Calculated properties

| compound | symmetry | system | functional | remark | result | measured |
|---|---|---|---|---|---|---|
| AgCs₄I₃ | Cmmm, orthorhombic | external pressure of 8 GPa | PBEsol | without LO-TO splitting | highest-frequency Γ mode without LO–TO splitting 145 cm-1 | - |
| Zr2RuSi2 | Immm | +1% uniaxial strain along [001] | AM05 | - | calculated band-gap energy 0.0 eV | - |
| Sn₂Zn₂S₃Se | Cm, monoclinic | - | HSE06 | - | calculated smallest direct gap 2.002 eV | - |
| W₂CSi | Pmm2, orthorhombic | - | PBEsol | without LO-TO splitting | highest-frequency Γ mode without LO–TO splitting 651 cm-1 | - |
| Ta2NbPt | Fm-3m | - | PBEsol | - | elastic-constant Debye temperature T_D 307.0 K | - |
| Pb₂S₃ | R-3m, rhombohedral | in the Sn₂S₃ lattice | LDA | without LO-TO splitting | highest-frequency Γ mode without LO–TO splitting 257 cm-1 | - |
| Ag₃Cu | P-6m2, hexagonal | - | HSE06 | - | bulk modulus B 94 GPa | - |
| Cu2GaAlO4 | P-3m1 | - | PET-OMAD-S (machine-learned potential) | - | bulk modulus B 171 GPa | - |
| CaBaF₂ | R-3m, rhombohedral | - | PBEsol | - | C44 19.40 GPa; Voigt-Reuss-Hill Poisson ratio ν_VRH 0.313; v_L (polycrystal) 4.305 km s⁻¹; polycrystalline shear wave velocity 2.246 km s⁻¹; elastic-constant Debye temperature T_D 253.3 K | - |
| Ti2PtN | R-3m | on the lattice of Ti2RhN | HISS | - | near-Fermi-level density of states (DOS, window half-width ≈ 0.2 eV) 0.375 states/eV per atom; mean carrier speed at the Fermi energy 5.451 10⁵ m/s | - |
| MoTa₂N₃ | R32, rhombohedral | +2% axial strain in the [0001] direction | r2SCAN | without LO-TO splitting | highest-frequency Γ mode without LO–TO splitting 572 cm-1 | - |
| RhTiSc | P4/nmm, tetragonal | in the ScTiCu lattice | r2SCAN | - | ⟨d_NN⟩ 2.695 Å; mean bond length between the Rh site and its 13 nearest neighbours 2.867 Å | - |
| Ag₂SCl₆ | C2/m, monoclinic | - | r2SCAN+rVV10 | - | calculated smallest direct gap 1.853 eV | - |
| Zr₄Hf | Immm, orthorhombic | (010) in-plane biaxial strain of +1% | WC | - | near-Fermi-level density of states (DOS, window half-width ≈ 0.2 eV) 0.948 states/eV per atom | - |
| Pd₂Si | Immm, orthorhombic | - | HSE06 | - | near-Fermi-level density of states (DOS, window half-width ≈ 0.2 eV) 0.249 states/eV per atom; mean carrier speed at the Fermi energy 10.70 10⁵ m/s | - |
| Ni₆TiP₄ | P-6m2, hexagonal | - | SevenNet-l3i5 (machine-learned potential) | without LO-TO splitting | highest-frequency Γ mode without LO–TO splitting 443 cm-1 | - |
| AlB2-type CrB₂ | - | - | r2SCAN | - | near-Fermi-level density of states (DOS, window half-width ≈ 0.2 eV) 0.400 states/eV per atom; mean carrier speed at the Fermi energy 3.228 10⁵ m/s; spin polarisation near the Fermi level 68.25 %; largest local magnetic moment (spin contribution) 2.082 μ_B | ordered moment = 0.5 μB (hexagonal C32 (AlB2-type), single crystal, for Cr, neutron scattering) |
| AlAgSTe | I2₁2₁2₁, orthorhombic | - | r2SCAN | - | formation enthalpy -0.6 eV atom⁻¹ | - |
| ZrSrSO₆ | P312, trigonal | applied [11-20]–[0001] shear of +3.6% | r2SCAN | - | ε(0) 18 | - |
| Mg₂Ag₂Sr₃P₄ | P-3m1, trigonal | (10-10) in-plane biaxial strain of +1% | PBEsol | - | minimum optical phonon frequency ω_min at the Γ point (imaginary modes negative) 54.65 cm-1 | - |
| CdZn3Te4 | R3m | - | PBEsol | doubtful | ε(0) 12 | - |
| InCu₂O₄ | I4₁/a, tetragonal | - | PBEsol | doubtful | Voigt–Reuss–Hill shear modulus 56.20 GPa; polycrystalline Young's modulus (Hill) 151.9 GPa; C11 253.2 GPa; C12 128.3 GPa; C13 115.6 GPa; C33 314.1 GPa | - |
| Ta2MoSi2 | P4/mbm | - | vdW-DF-C09 | - | atomic volume 15 Å^3/atom | - |
| InTi₂P | P6₃/mmc, hexagonal | - | HSE06 | - | formation enthalpy -0.8 eV atom⁻¹ | - |